With SevenNet-l3i5 (machine-learned potential), we obtain for a substitutional scandium impurity at the zirconium site (Sc_Zr) in ordered Hf0.5Zr0.5Al2 (space group F-43m, cubic) (1/4 substitution) an energy of substitution of 0.23 eV.
Calculations on SnGeSSe (space group P2_1/m, monoclinic) with r2SCAN+rVV10 yield a heat of formation of -0.38 eV/atom.
Calculations on a (010) slab of Ti-Co-Al compound TiCo3Al2 (space group Cmmm, orthorhombic) (slab thickness = 12.2 Å) with BEEF-vdW (remark: doubtful) yield a work function of 4.89 eV.
Calculations on a neutral rhodium-site vacancy (V_Rh) in Ta-Rh-Ga compound TaRh2Ga (space group P4/mmm, tetragonal) (32 atoms/cell) with DFT (r2SCAN) (remark: doubtful: the result may have an error that comes from the set-up or the analysis) yield an average outward relaxation of the first-neighbor shell around the defect of -0.018 Å.
Calculations on Zr2N2Se (space group P6_3/mmc, hexagonal) with DFT-PBEsol yield a calculated largest energy gap near the Fermi level of 0.294 eV and a calculated HOMO-LUMO gap of 0.294 eV.
Calculations on a substitutional phosphorus impurity at the tellurium site (P_Te) (next to 1 Ag and 3 Pt) in platinum silver telluride Pt3Ag3Te8 (space group R-3m, rhombohedral) (1/16 substitution) with r2SCAN+SOC yield an electronic DOS in a window of about ±0.4 eV centered on the Fermi energy of 0.492 states/eV per atom.
Calculations on a neutral titanium-site vacancy (V_Ti) in hafnium titanium phosphide HfTiP (space group P31m, trigonal) (27 atoms/cell) with rev-vdW-DF2 yield an electronic DOS in a window of about ±0.4 eV centered on the Fermi energy of 0.597 states/eV per atom.
With HISS, we obtain for a (010) slab of calcium aluminum niobium oxide Ca2AlNbO6 (space group P2_1/c, monoclinic) (slab thickness = 8.1 Å) an E_vac − E_VBM of 7.46 eV.
Calculations on the tin lead oxide Sn3Pb3O8 (space group Pm, monoclinic) with DFT (r2SCAN) (remark: doubtful: the gap is so narrow that the bands may be inverted) yield a directionally averaged hole effective mass (harmonic mean) of 0.993 m0.
Calculations on a substitutional germanium impurity at the carbon site (Ge_C) in Zr8C3N4O (space group R-3m, rhombohedral) (1/6 substitution) with HISS yield an electronic DOS in a window of about ±0.4 eV centered on the Fermi energy of 0.222 states/eV per atom.
Experimentally, undoped LaNbO4 (monoclinic fergusonite, C2/c) has a band gap of 4.35 eV (powder, UV-vis diffuse reflectance). With GW (G0W0 from HSE06), we obtain for a substitutional selenium impurity at the oxygen site (Se_O) (site 2 of 2) in fergusonite LaNbO4 (1/16 substitution) a calculated largest energy gap near the Fermi level of 4.418 eV and a calculated HOMO-LUMO gap of 4.418 eV.
With HISS, we obtain for a (11-20) slab of Co-Ni-Cu compound CoNiCu2 (space group R3m, rhombohedral) (slab thickness = 5.0 Å) a calculated energy band gap of 0.00 eV.